Simulation summary

| Formula | Space group | Method | Incompressibility [GPa] | experimental value |
|---|---|---|---|---|
| h-TiAl₂ | - | DFT (r2SCAN) | 118 | - |
| Ba₃AgCdS₃F₃ | Pmm2, no. 25 | DFT (r2SCAN) | 55 | - |
| Zn₅Re₂N₈ | P4̄2m, no. 111 | DFT (r2SCAN) | 127 | - |
| Sc₂TaC₂Br | P6₃/mmc, no. 194 | DFT (r2SCAN) | 137 | - |
| Hf6O11(CO3) | P-1 | DFT-PBEsol | 115 | - |
| Zn₁₉Hf₂₀N₄₀ | Cm, no. 8 | DFT (r2SCAN) | 180 | - |
| VNi | P4/mmm, no. 123 | DFT (r2SCAN) | 225 | - |
| ilmenite-type TiSnO₃ | - | r²SCAN+rVV10 | 44 | bulk modulus = 23 GPa (synchrotron powder diffraction in a diamond anvil cell to 19 GPa) |
| La₇Se₁₀ | P1̄, no. 2 | DFT (r2SCAN) | 42 | - |
| apatite-type Ba₅(AsO₄)₃F | - | DFT (r2SCAN) | 65 | - |
| SiTeS | P21/c | r²SCAN+D4 | 17 | - |
| Mg₃V₂O₈ | Cmce, no. 64 | DFT (r2SCAN) | 120 | - |
| Pt₆CuTe | Fm3̄m, no. 225 | r²SCAN+rVV10 | 226 | - |
| NbO₂Cl | P4/n, no. 85 | DFT (r2SCAN) | 40 | - |
| Tl(IO₃)(SeO₄) | P2₁, no. 4 | r²SCAN+rVV10 | 31 | - |
| Li₄BaCa₂Si₂N₆ | C2/m, no. 12 | DFT (r2SCAN) | 99 | - |
| LaSn | Pnma, no. 62 | DFT (r2SCAN) | 59 | - |
| MnHfO₃ | R3̄, no. 148 | DFT (r2SCAN) | 161 | - |
| TiMoC₂ | R3m, no. 160 | DFT (r2SCAN) | 310 | - |
| Ta₂Bi₂N | P3̄m1, no. 164 | DFT (r2SCAN) | 51 | - |
| Li4MgSiTe4I2 | C222 | r²SCAN+rVV10 | 25 | - |
| Gd2Bi4O9 | Ibam | DFT (r2SCAN) | 44 | - |
| WOs₂Ir | P2/m, no. 10 | DFT (r2SCAN) | 390 | - |
| NbMo₅Si₂ | P4̄m2, no. 115 | DFT (r2SCAN) | 252 | - |